Simulation summary

At the r²SCAN level, WCuNi2 (#119) shows a density ρ of 12.69 g/cm^3, an avg. NN distance rNN of 2.546 Å, an a-axis length of 3.600 Å, a c-axis length of 7.369 Å and a Cu-site bond length averaged over the 12 nearest neighbours of 2.566 Å.

According to r²SCAN, Hf3Mo2Pd (#123) has a density ρ of 12.73 g/cm^3, an avg. NN distance rNN of 2.844 Å, an a-axis length of 3.329 Å, a c-axis length of 9.811 Å and a Hf-site bond length averaged over the 14 nearest neighbours of 3.056 Å.

According to r²SCAN, BeTe (#225) has a density ρ of 5.862 g/cm^3, an avg. NN distance rNN of 2.685 Å, an a-axis length of 5.369 Å and a shortest Be nearest-neighbor distance of 2.685 Å. As measured, BeTe (F-43m) has a density of 5.09 g/cm³.

According to GGA-PBEsol, Sc2Se (P4/nmm) has a density ρ of 4.372 g/cm^3, an avg. NN distance rNN of 2.684 Å, an a-axis length of 3.765 Å, a c-axis length of 9.052 Å and a Se-site bond length averaged over the 6 nearest neighbours of 2.727 Å.

At the HSE level, LaRhPoO6 (#149) shows a density ρ of 7.074 g/cm^3, an avg. NN distance rNN of 2.065 Å, an a-axis length of 5.335 Å, a c-axis length of 5.207 Å and a Rh-site bond length averaged over the 6 nearest neighbours of 2.012 Å.

At the r²SCAN level, BaSc2S2Se2 (#66) shows a density ρ of 3.503 g/cm^3, an avg. NN distance rNN of 2.610 Å, an a-axis length of 6.808 Å, a b of 11.27 Å, a c-axis length of 11.11 Å and a Sc-site bond length averaged over the 4 nearest neighbours of 2.520 Å.

At the r²SCAN level, VPd3Au2 (#65) (remark: not the ground state) shows a density ρ of 13.53 g/cm^3, an avg. NN distance rNN of 2.752 Å, an a-axis length of 4.008 Å, a b of 12.10 Å, a c-axis length of 3.868 Å and a V-site bond length averaged over the 12 nearest neighbours of 2.779 Å.

At the r²SCAN level, rock-salt BaTe (Fm-3m) (-1.5% biaxial strain in the (001) plane) shows a density ρ of 5.130 g/cm^3, an avg. NN distance rNN of 3.478 Å, a smallest first-neighbour distance of barium of 3.478 Å, a distance from barium to the furthest atom in its first coordination sphere of 3.545 Å and a strain perpendicular to the (001) plane of 0.399 %. Experiment gives unstrained BaTe (Fm-3m) a density of 5.13 g/cm³ (298 K).

According to r²SCAN, CdGa4Sb4Te (#160) has a density ρ of 5.568 g/cm^3, an avg. NN distance rNN of 2.673 Å, an a-axis length of 4.376 Å, a c-axis length of 54.28 Å and a Te-site bond length averaged over the 4 nearest neighbours of 2.775 Å.

At the r²SCAN level, MoVFeAl (P4mm) (remark: doubtful) shows a density ρ of 6.834 g/cm^3, an avg. NN distance rNN of 2.598 Å, an a-axis length of 3.116 Å, a c-axis length of 5.748 Å and a V-site bond length averaged over the 14 nearest neighbours of 2.811 Å.

At the r²SCAN level, Cs2SrMg2S4 (#12) shows a density ρ of 3.275 g/cm^3, an avg. NN distance rNN of 2.741 Å, an a-axis length of 16.32 Å, a b of 4.252 Å, a c-axis length of 8.203 Å and a β (conventional cell) of 109.1 deg.

At the r²SCAN level, Mg2TeSe (#26) shows a density ρ of 3.560 g/cm^3, an avg. NN distance rNN of 2.632 Å, a mean Te–neighbor distance (4 nearest neighbors) of 2.782 Å and a mean Se–neighbor distance (4 nearest neighbors) of 2.592 Å.

According to r²SCAN, HfMo5 (#123) has a density ρ of 11.10 g/cm^3, an avg. NN distance rNN of 2.743 Å, an a-axis length of 3.181 Å, a c-axis length of 9.733 Å and a Hf-site bond length averaged over the 14 nearest neighbours of 3.013 Å.

According to r²SCAN, RaPbSO6 (#149) has a density ρ of 6.791 g/cm^3, an avg. NN distance rNN of 1.864 Å, an a-axis length of 5.233 Å, a c-axis length of 5.786 Å and a S-site bond length averaged over the 6 nearest neighbours of 1.692 Å.

According to HSE, alpha-BaSnP2O8 has a density ρ of 4.295 g/cm^3, an avg. NN distance rNN of 1.673 Å, an a-axis length of 8.307 Å, a b of 5.248 Å, a c-axis length of 7.929 Å and a β (conventional cell) of 93.95 deg. Experiment gives it a density of 4.369 g/cm³ (single crystal, 298 K, X-ray density, single-crystal X-ray diffraction) and a = 8.214, b = 5.246, c = 7.894 Å (single crystal, single-crystal X-ray diffraction, on the paper's own axes).

At the r²SCAN level, Pt4Ge4TeS3 (#146) shows a density ρ of 9.877 g/cm^3, an avg. NN distance rNN of 2.418 Å, an a-axis length of 8.576 Å, a c-axis length of 10.25 Å, a mean Te–neighbor distance (4 nearest neighbors) of 2.586 Å and a mean S–neighbor distance (4 nearest neighbors) of 2.485 Å.

According to r²SCAN, Au2Ag2In3Sn5 (#42) has a density ρ of 8.663 g/cm^3, an avg. NN distance rNN of 2.879 Å, an a-axis length of 9.397 Å, a b of 9.412 Å, a c-axis length of 13.42 Å and a mean In–neighbor distance (4 nearest neighbors) of 2.887 Å.

At the r²SCAN level, Ba2SrO3 (#164) shows a density ρ of 5.715 g/cm^3, an avg. NN distance rNN of 2.691 Å, an a-axis length of 3.823 Å, a c-axis length of 9.419 Å and an O-site bond length averaged over the 6 nearest neighbours of 2.709 Å.

At the r²SCAN level, MgZrCuAg (#216) shows a density ρ of 6.796 g/cm^3, an avg. NN distance rNN of 2.834 Å, an a-axis length of 6.546 Å and a Cu-site bond length averaged over the 8 nearest neighbours of 2.834 Å.

At the r²SCAN level, K2MgGeS4 (#121) shows a density ρ of 2.629 g/cm^3, an avg. NN distance rNN of 2.509 Å, an a-axis length of 7.740 Å, a c-axis length of 6.397 Å and a mean S–neighbor distance (2 nearest neighbors) of 2.361 Å.

At the r²SCAN level, Co2MnIn (#225) shows a density ρ of 8.825 g/cm^3, an avg. NN distance rNN of 2.600 Å, an a-axis length of 6.004 Å and an In-site bond length averaged over the 8 nearest neighbours of 2.600 Å.

At the r²SCAN level, Al4P3Sb (#156) shows a density ρ of 2.968 g/cm^3, an avg. NN distance rNN of 2.408 Å, an a-axis length of 3.981 Å, a c-axis length of 13.15 Å and an Al-site bond length averaged over the 4 nearest neighbours of 2.451 Å.

According to r²SCAN, WAgNi4 (F-43m) has a density ρ of 12.06 g/cm^3, an avg. NN distance rNN of 2.471 Å, an a-axis length of 6.618 Å and an Ag-site bond length averaged over the 16 nearest neighbours of 2.775 Å.

At the r²SCAN level, CrCu5 (#123) (remark: not the ground state; doubtful) shows a density ρ of 8.982 g/cm^3, an avg. NN distance rNN of 2.467 Å, an a-axis length of 2.467 Å, a c-axis length of 11.23 Å and a Cu-site bond length averaged over the 12 nearest neighbours of 2.524 Å.

At the r²SCAN level, AlB2-type MgB2 (P6/mmm) shows a density ρ of 2.662 g/cm^3, an avg. NN distance rNN of 2.012 Å, an a-axis length of 3.066 Å, a c-axis length of 3.518 Å and a mean Mg–neighbor distance (12 nearest neighbors) of 2.496 Å. Experiment gives it a density of 2.633 g/cm³ (AlB2 type, powder, calculated from lattice constants, X-ray) and a = 3.086, c = 3.521 Å (hexagonal).

According to r²SCAN, Mo3In (#123) has a density ρ of 9.803 g/cm^3, an avg. NN distance rNN of 2.755 Å, an a-axis length of 3.330 Å, a c-axis length of 6.152 Å and a Mo-site bond distance averaged over the first neighbor shell of 2.863 Å.

At the r²SCAN level, Ag2H6As2IBr (#6) shows a density ρ of 4.129 g/cm^3, an avg. NN distance rNN of 1.878 Å, an a-axis length of 4.390 Å, a b of 6.221 Å, a c-axis length of 8.711 Å and a β (conventional cell) of 102.1 deg.

At the r²SCAN level, BaSrAsBr (#160) shows a density ρ of 4.351 g/cm^3, an avg. NN distance rNN of 3.189 Å, an a-axis length of 4.583 Å, a c-axis length of 23.90 Å and an As-site bond length averaged over the 6 nearest neighbours of 3.138 Å.

At the r²SCAN level, Fr2NaGaCl3F3 (#42) shows a density ρ of 4.717 g/cm^3, an avg. NN distance rNN of 2.395 Å, an a-axis length of 10.17 Å, a b of 10.30 Å, a c-axis length of 9.442 Å and an average nearest-neighbor distance for fluorine atoms of 1.870 Å.

According to r²SCAN, Sb2ScAlO6 (#160) has a density ρ of 5.245 g/cm^3, an avg. NN distance rNN of 1.955 Å, an a-axis length of 5.612 Å, a c-axis length of 14.33 Å, a mean Al–neighbor distance (6 nearest neighbors) of 1.952 Å and a mean Sc–neighbor distance (6 nearest neighbors) of 2.125 Å.

At the r²SCAN level, Ta2Pd (#139) shows a density ρ of 15.46 g/cm^3, an avg. NN distance rNN of 2.814 Å, an a-axis length of 2.814 Å, a c-axis length of 12.70 Å and a Pd-site bond length averaged over the 12 nearest neighbours of 2.846 Å.

At the r²SCAN level, HfMoB4 (P6/mmm) shows a density ρ of 9.487 g/cm^3, an avg. NN distance rNN of 2.010 Å, an a-axis length of 3.104 Å, a c-axis length of 6.663 Å and a Mo-site bond length averaged over the 12 nearest neighbours of 2.418 Å.